DFT results

Formula  Space group  Case  observed  Method  Remark  Result
ScGa₂AlN₄  P-42m  -  -  r²SCAN  -  directional harmonic mean hole mass ⟨1/m_h*⟩⁻¹ 1.598 m0
PbCdSnS₃  P3m1  biaxial ε_∥ = +0.75%, (0001) plane  -  SevenNet-0 (machine-learned potential)  -  energy relative to the unstrained structure 0.609 meV/atom; mean in-plane stress σ_∥ (positive = tensile) 0.533 GPa
Zr5TiSn2  I4/mmm  +4.5% shear strain between [001] and [110]  -  LDA (VWN)  -  N(E) within ~0.2 eV of E_F 1.359 states/eV per atom
L12 AuNi₃  -  -  -  PBEsol  without LO-TO splitting  ω_max(Γ) 257 cm^-1
Ga₂Se₂Te  I4₁md  +1% strain along the [001] axis, no transverse cell relaxation  -  r²SCAN  -  computed smallest direct gap 2.173 eV
YGa₃N₄  Pmm2  -  -  r²SCAN  without LO-TO splitting  ω_max(Γ) 696 cm^-1
Rb₂InBiBrCl₅  P1  -  -  PBEsol  -  atomic volume 34.9 Å³ per atom
Ga4Al2P3As3  P-4m2  +4.5% uniaxial strain along [100]  -  PBEsol  without LO-TO splitting  ω_max(Γ) 416 cm^-1
BeZnIBr₃  P1  -  -  HSE06+D3  -  average bond length from Br to its 2 closest atoms 2.315 Å
Ta₃Pd₂  I4/mmm  biaxial ε_∥ = +2%, (001) plane  -  HSE06  without LO-TO splitting  ω_max(Γ) 185 cm^-1
Ta₂TiNi  P4mm  -  -  HSE06  -  computed band gap 0.00 eV
In₄Al₄NAs₇  R3m  pressurized to 3 GPa  -  r²SCAN  -  lowest zone-center optical phonon frequency (negative if imaginary) 26.46 cm^-1
NbFe₄  I4/mmm  -  -  r²SCAN  -  formation enthalpy 0.04 eV/atom
Zr₂SnPtS₈  P3m1  -  -  optB88-vdW  -  computed band gap 0.63 eV
BiSbSe₂Te  P2₁/m  pressurized to 2 GPa  BiSbSe2Te (tetradymite solid solution, R-3m) at ambient pressure: band gap 0.3 eV (77 K, scanning tunneling spectroscopy)  HSE06+D3(BJ)  -  computed band gap 0.56 eV
W₂TaB₂  P4/mbm  -  -  HSE06  -  formation enthalpy -0.42 eV/atom